Simulation summary

* Nb₂CI₂ (P3̄m1, trigonal): r²SCAN+D4 bulk modulus 50 GPa
* Ba₄Ce₃O₉(O₂) (P1̄, triclinic): DFT-r2SCAN bulk modulus 106 GPa
* Heusler TmAu₂In: DFT-r2SCAN bulk modulus 108 GPa
* La₄Pt₆O₁₉ (I23, cubic): DFT-r2SCAN bulk modulus 138 GPa
* BiTeO₄ (Cc, monoclinic): DFT-r2SCAN bulk modulus 81 GPa
* Ta₃VP₄ (P6₃/mmc, hexagonal): DFT-r2SCAN bulk modulus 182 GPa
* ScNi3 (P41212): DFT-r2SCAN bulk modulus 163 GPa
* Ge₂TeS (P2₁/c, monoclinic): r²SCAN+rVV10 bulk modulus 26 GPa
* Ag₃Hg₂Al₃Te₈ (P4̄, tetragonal): r²SCAN+rVV10 bulk modulus 48 GPa
* rock-salt magnesium monosulfide: DFT-r2SCAN bulk modulus 80 GPa [measured: bulk modulus 78.9 GPa (powder, high-pressure equation of state)]
* Ca₄ScGaAl₂O₁₀ (P2₁/c, monoclinic): DFT-PBEsol bulk modulus 133 GPa
* Sc₃NiPt₂ (P3̄m1, trigonal): DFT-r2SCAN bulk modulus 138 GPa
* Zn₂NiO₄ (P4₁22, tetragonal): DFT-r2SCAN bulk modulus 190 GPa
* Ta₂WAu (P4/nmm, tetragonal): DFT-r2SCAN bulk modulus 229 GPa
* Sc₅Te₈ (C2/m, monoclinic): r²SCAN+rVV10 bulk modulus 39 GPa
* YCrTeO6 (P-31c): DFT-r2SCAN bulk modulus 162 GPa